Simulation summary

Formula; Space group; System; Functional; Remark; Result; experimental value
TiZnMg₂; P4/mmm; -; HSE06; without LO-TO splitting; ω_max(Γ) 333 cm⁻¹; -
Cu₂MnZrS₄; Fmm2; -; mBEEF; doubtful: it includes the strain energy of another functional's geometry; heat of formation -0.93 eV/atom; -
ordered In₀.₆Ga₀.₄P₀.₄As₀.₆; Cm; -; MACE-MPA-0 (machine-learned potential); -; cell volume per atom 25.9 A^3/atom; -
ordered AgIn₀.₅Ga₀.₅Te₂; I4̄2m; -; HSE06; -; heat of formation -0.39 eV/atom; -
Sc₂PtAl₄Ge₂; I4/mmm; -; r2SCAN; -; "mass per unit volume 5.554 g/cm^3; mean distance to the closest neighbouring atom 2.592 Å; unit-cell edge length a 4.124 Å; lattice parameter c 18.92 Å; Pt-site bond length averaged over the 8 nearest neighbours 2.495 Å"; -
AgCdSeF; P4/nmm; -; r2SCAN; -; calculated energy band gap 0.00 eV; -
CsRb2MnO4; I-4; -; HSE06; -; net spin moment 0.25 μ_B/atom; -
ZrCoGe; Pnma; +1% uniaxial strain along [010]; PBEsol; -; cell volume per atom 15.1 A^3/atom; -
C₄H₅N₂O₃P; P2₁/c; at 2 GPa; PET-MAD-S 1.6+D3(BJ) (machine-learned potential); -; cell volume per atom 9.1 A^3/atom; C4H5N2O3P (P21/c) at ambient pressure: volume 10.90 Å³/atom (293 K, diffraction)
FeNbO₃; R3̄c; -; r2SCAN; -; cell volume per atom 11.4 A^3/atom; -
Ti3Mo4; I4/mmm; -; r2SCAN+D3(BJ)-ATM+SOC; -; cell volume per atom 15.8 A^3/atom; -
CsNa₂As; R3̄m; -; mBEEF; -; hole eff. mass (directional harmonic avg.) 0.426 mₑ; -